Calculated properties

Within PET-MAD-S 1.6 (machine-learned potential), ordered Ba0.5Ca0.5IrN (P-4m2) is found to have a C44 of 23.86 GPa, a Poisson's ratio (Voigt–Reuss–Hill average) of 0.328, a polycrystalline longitudinal sound velocity of 4.474 km/s, a vt (polycrystal) of 2.262 km/s and a Debye temperature derived from elastic moduli of 283.5 K. Within PET-OMAD-S+D3(BJ) (machine-learned potential), Al2Ga2In3As7 (R3m) is found to have a C44 of 24.92 GPa, a Poisson's ratio (Voigt–Reuss–Hill average) of 0.303, an estimated Vickers hardness (empirical correlation) of 4.401 GPa, a polycrystalline longitudinal sound velocity of 4.459 km/s, a vt (polycrystal) of 2.371 km/s and a Debye temperature derived from elastic moduli of 272.3 K. Within EAM (force field), W5Ta2 (R-3m) is found to have a C44 of 120.7 GPa, a Poisson's ratio (Voigt–Reuss–Hill average) of 0.299, a polycrystalline longitudinal sound velocity of 4.882 km/s, a vt (polycrystal) of 2.615 km/s and a Debye temperature derived from elastic moduli of 342.5 K. chalcopyrite InAgTe2 was studied in PET-OMAD-S (machine-learned potential), where its C44 equals 22.30 GPa, its Poisson's ratio (Voigt–Reuss–Hill average) equals 0.322, its polycrystalline longitudinal sound velocity equals 3.207 km/s, its vt (polycrystal) equals 1.644 km/s and its Debye temperature derived from elastic moduli equals 170.7 K. As measured, it has a longitudinal speed of sound of 3.12 km/s (at room temperature, by ultrasonic pulse-echo, on a polycrystal), a transverse speed of sound of 1.504 km/s (polycrystal, 295 K, ultrasonic pulse-echo) and a Debye temperature of 155.9 K (extrapolated to 0 K). Cd2YAsO6 (R3) was studied in SevenNet-0 (machine-learned potential), where its C44 equals 67.91 GPa, its Poisson's ratio (Voigt–Reuss–Hill average) equals 0.307, its polycrystalline longitudinal sound velocity equals 5.894 km/s, its vt (polycrystal) equals 3.108 km/s and its Debye temperature derived from elastic moduli equals 444.4 K. MgSrSe2 (R3m) was studied in PET-MAD-S 1.6 (machine-learned potential), where its C44 equals 28.04 GPa, its Poisson's ratio (Voigt–Reuss–Hill average) equals 0.255, its polycrystalline longitudinal sound velocity equals 4.575 km/s, its vt (polycrystal) equals 2.625 km/s and its Debye temperature derived from elastic moduli equals 295.1 K. Within PET-MAD-S 1.6 (machine-learned potential), Mg5STe4 (I-4) is found to have a C44 of 20.89 GPa, a Poisson's ratio (Voigt–Reuss–Hill average) of 0.333, a polycrystalline longitudinal sound velocity of 4.075 km/s, a vt (polycrystal) of 2.042 km/s and a Debye temperature derived from elastic moduli of 216.7 K. Within PET-OMAD-S (machine-learned potential), ordered Ba0.5Sr0.5PdZn (P-3m1) is found to have a C44 of 21.49 GPa, a Poisson's ratio (Voigt–Reuss–Hill average) of 0.329, a polycrystalline longitudinal sound velocity of 3.470 km/s, a vt (polycrystal) of 1.753 km/s and a Debye temperature derived from elastic moduli of 202.0 K.